Calculated properties

LiScSn2O6 [R3] by HSE06 hybrid DFT → computed lowest direct bandgap 4.459 eV
Hg$_{2}$CdS$_{2}$Se [C2] by GLLB-SC → hole effective mass (harmonic mean over directions) 0.928 m0
LaYAgZn [F-43m] by SOGGA → formation energy from the elements -0.2 eV atom⁻¹
Cd$_{4}$SSe$_{2}$Te [P2/m] by PET-MAD-S 1.6 (machine-learned potential) → formation energy from the elements -0.6 eV atom⁻¹
GaInSc$_{2}$N$_{4}$ [R3m], ε_[0001] = +1.6%, uniaxial by DFT (PBEsol) → lattice parameter a 3.153 Å, unit-cell parameter c 31.11 Å, D$_{calc}$ 6.147 g/cc, ⟨d$_{NN}$⟩ 2.215 Å, shortest N–neighbor distance in the first coordination shell 2.172 Å, longest N–neighbour distance in the first coordination sphere 2.313 Å
chalcopyrite copper gallium diselenide by DFT (PBEsol) → lowest optical phonon frequency at Γ (imaginary shown as negative) 63.30 1/cm, isotropic average of the lattice thermal conductivity tensor at 300 K 9.737 W m⁻¹ K⁻¹, lattice thermal conductivity κ$_{⊥}$ (normal to c) at 300 K 9.516 W m⁻¹ K⁻¹, κ$_{L}$,c(300 K) 10.18 W m⁻¹ K⁻¹, κ$_{l}$,avg (300 K, no isotope scattering) 9.851 W m⁻¹ K⁻¹
HfMgN$_{2}$ [I4$_{1}$/amd] by DFT (PBEsol) (remark: without LO-TO splitting) → highest optical phonon frequency at Γ 566 1/cm
AgRu$_{3}$Ti$_{4}$ [Pmmm] by HSE06 hybrid DFT → average DOS within approximately ±0.2 eV of the Fermi level 0.501 states/eV per atom
TiZrHfN$_{3}$ [P$\bar{6}$m2] by DFT (PBEsol) → ρ(300 K) 19 micro-ohm cm
CdSr$_{2}$AsSb [Cmc2$_{1}$], +0.5% (010) biaxial strain by HSE06 hybrid DFT (remark: without LO-TO splitting) → highest optical phonon frequency at Γ 164 1/cm
BaTeSe2 [P4mm] by WC → V/N 31 Å^3/atom
η-Sn$_{4}$Au [Ccce] by DFT-LDA (remark: doubtful: it includes the strain energy of another functional's geometry) → formation energy from the elements -0.1 eV atom⁻¹ [observed: Sn4Au (Aea2): formation enthalpy = -39.5 kJ/mol, or -0.0819 eV per atom (by solution calorimetry)]